DFT results

r2SCAN run on SrCdSi (P63/mmc), on the lattice of SrAgSi finished: density of states within about 0.2 eV of the Fermi level = 0.276 states/eV per atom, Drude plasma energy (mean over directions) = 2.553 eV, Drude plasma energy (in the basal plane) = 2.971 eV, Drude plasma energy (along c) = 1.379 eV, resistivity times mean free path, ρλ (mean over directions) = 40.60 10⁻¹⁶ Ω m², resistivity times mean free path, ρλ (in the basal plane) = 31.63 10⁻¹⁶ Ω m²
PBEsol run on tetragonal LiCdPSe4 (I-4, No. 82) (remark: without LO-TO splitting) finished: highest zone-center phonon = 429 cm⁻¹
PBEsol run on Mg2In3GaO8 (R-3m), -1.2% biaxial strain in the (11-20) plane finished: calculated band gap = 2.0 eV
SCAN+rVV10 run on Sn3S2I2 (C2/m) finished: volume = 33 Å³ per atom
GFN1-xTB (tight binding) run on Si3C (Pmn21), -1.5% biaxial strain in the (100) plane finished: density of states within about 0.2 eV of the Fermi level = 0.033 states/eV per atom, energy relative to the unstrained cell = 5.890 meV/atom, mean in-plane stress, positive in tension = -4.050 GPa
HSE06 run on hexagonal Y-Rh-Al compound YRh3Al2 (P6/mmm, No. 191) finished: density of states within about 0.2 eV of the Fermi level = 0.397 states/eV per atom, shear modulus (Hill average) = 84.72 GPa, Young's modulus (Hill average) = 215.4 GPa, elastic constant C11 = 264.7 GPa, elastic constant C12 = 75.88 GPa, elastic constant C13 = 113.4 GPa
r2SCAN run on rhombohedral Lu-Ru-Pt compound Lu2Ru3Pt (R-3m, No. 166) (remark: without LO-TO splitting) finished: highest zone-center phonon = 269 cm⁻¹
PET-MAD-S 1.6 (machine-learned potential) run on tetragonal platinum(II) sulfide (P4_2/m, No. 84) finished: volume = 17 Å³ per atom; vs experiment: PtS (P42/mmc): volume 18.36 Å³/atom (diffraction)